First-principles data

compound; space group; case; functional; remark; result; lab value
face-centered cubic Cu; -; -; DFT-PBEsol; doubtful; "modulus of rigidity (Hill average) 61.21 GPa; VRH Young's modulus 164.1 GPa; elastic stiffness constant C11 213.1 GPa; elastic stiffness constant C12 150.4 GPa; elastic stiffness constant C44 95.61 GPa; Poisson's ratio (Voigt–Reuss–Hill average) 0.340"; shear modulus = 46 GPa (298 K, annealed), Young's modulus = 130 GPa (fcc), C11 = 176.2 GPa (single crystal, extrapolated to 0 K), C12 = 121.4 GPa (fcc), C44 = 75 GPa (cubic, single crystal, 298 K), Poisson's ratio = 0.33 (polycrystal, cast)
cubic SnZn4SiO8; #216; -; HSEsol; -; calculated minimum direct energy gap 3.222 eV; -
Si3Ge5; P-43m; -0.5% biaxial strain in the (001) plane; DFT (LDA); -; calculated minimum direct energy gap 0.459 eV; -
rhombohedral In2Ni4MnLu; #166; -; DFT-PBE; -; ΔHf -0.24 eV per atom; -
monoclinic NbVAs2Cl2; #10; -; HSEsol; -; calculated bandgap 0.00 eV; -
CaCl2-type CaBr2; Pnnm; +1% uniaxial strain along [010], other dimensions held; HSE06@PBE; -; calculated bandgap 5.93 eV; -
rhombohedral B4NPAs2; #160; -; MACE-MPA-0 (machine-learned potential); -; lowest zone-center optical phonon frequency (negative if imaginary) 104.1 cm^-1; -
Nb2AlC MAX phase; P63/mmc; +1% biaxial strain in the (11-20) plane; DFT-PBEsol; -; atomic volume 14.5 Å³/atom; -
RbLiTa2O6; Pmm2; -; optB88-vdW; -; average electron effective mass 0.49 mₑ; -
monoclinic SnZnO2; #6; -; rev-vdW-DF2; -; "density ρ 5.880 g/cm^3; average nearest-neighbour interatomic distance 2.025 Å; length of lattice vector a 3.530 Å; b lattice parameter 3.417 Å; unit-cell edge length c 5.213 Å; β (conventional cell) 103.9 deg"; -
monoclinic CrCu2LiF7; #15; -; PBE+U; -; largest single-site spin moment (m_max) 2.960 Bohr magnetons; -
monoclinic HfGe3Si2N8; #6; -; MACE-MPA-0 (machine-learned potential); -; bulk modulus 168 GPa; -
cubic SnAg2Mn; #225; -; DFT-PBEsol; -; "D(E) averaged from about 0.2 eV below to about 0.2 eV above EF 0.335 states/eV per atom; mean Fermi velocity ⟨vF⟩ 6.999 10⁵ m/s; spin polarisation in the vicinity of the Fermi level -36.95 %; largest single-site spin moment (m_max) 3.866 Bohr magnetons"; -
α-quartz SiO2; #154; (0001) plane strained biaxially by -1%; non-SCC DFTB (tight binding); without LO-TO splitting; top zone-centre optical mode 1174 cm^-1; unstrained SiO2 (P3221): highest zone-centre phonon = 1157 cm⁻¹ (1.5 K, infrared reflectivity fit)
layered LiCoO2; R-3m; -1.5% biaxial strain in the (11-20) plane; AM05; -; "E_strain 4.074 meV/atom; mean in-plane normal stress in the tension-positive convention -5.090 GPa"; -
RuOCl2; -; sheet, in-plane εxx = εyy = +1%; PET-MAD-S 1.6 (machine-learned potential); -; "E_strain 3.160 meV/atom; average in-plane stress (tensile positive) 1.538 N/m"; -
trigonal Ga2PAs; #156; -; PET-OMAD-S (machine-learned potential); -; atomic volume 21.4 Å³/atom; -
W3S4Se2; -; sheet, in-plane εxx = εyy = -1.2%; DFT (r2SCAN); doubtful; average electron effective mass 0.34 mₑ; -
Sr2SnTiO6; P4/mmm; -; AM05; -; calculated bandgap 1.85 eV; -
orthorhombic PbCsBr3; #62; ε_[100] = +1%, uniaxial; DFT (r2SCAN); -; "largest Pb–ligand distance in the first coordination shell 3.237 Å; average lateral strain -0.323 %"; -
tetragonal SnHfTe4; #82; (001) plane strained biaxially by -1.2%; CHGNet 0.3.0 (machine-learned potential); -; atomic volume 41.3 Å³/atom; -
tetragonal Nb2TaCs3O9; #99; -; rSCAN; -; direction-averaged hole mass mh (harmonic mean) 1.592 mₑ; -
w-AlN; -; -; DFT-PBEsol; -; atomic volume 10.5 Å³/atom; volume = 10.43 Å³/atom (diffraction)
tetragonal WO2; #136; lattice parameters set to CrO2 values; DFT-PBEsol; -; D(E) averaged from about 0.2 eV below to about 0.2 eV above EF 0.534 states/eV per atom; -
Pb5CdO6; -; sheet, uniaxial strain of +1% in the sheet plane, transverse to the shortest primitive vector; HSE06@PBE; doubtful; electron affinity (EA) 2.11 eV; -
orthorhombic Zn2PdPt; #47; -; LDA+SOC; -; calculated bandgap 0.00 eV; -
orthorhombic NiLi2SiO4; #42; -; MS2; -; net spin moment 0.00 Bohr magnetons per atom; -
monoclinic Ni2Pd2SiGe3; #6; (001) plane strained biaxially by -2%; SevenNet-0 (machine-learned potential); -; atomic volume 14.6 Å³/atom; -
rhombohedral Ni4PtFe3; #166; (0001) plane strained biaxially by +1.5%; EAM (force field); -; atomic volume 11.5 Å³/atom; -
monoclinic GeSi5N8; #6; (001) plane strained biaxially by -2%; HSE06@PBE; -; calculated minimum direct energy gap 5.931 eV; -
AuNi3In4; P3m1; -; DFT-PBEsol; -; ΔHf 0.12 eV per atom; -
double perovskite MoZnBa2O6; -; (001) plane strained biaxially by -0.75%; DFT-PBEsol; -; "density ρ 6.778 g/cm^3; average nearest-neighbour interatomic distance 2.118 Å; shortest O–neighbor distance in the first coordination shell 1.917 Å; largest O–ligand distance in the first coordination shell 2.143 Å; relative change in the (001) interplanar spacing 0.862 %"; -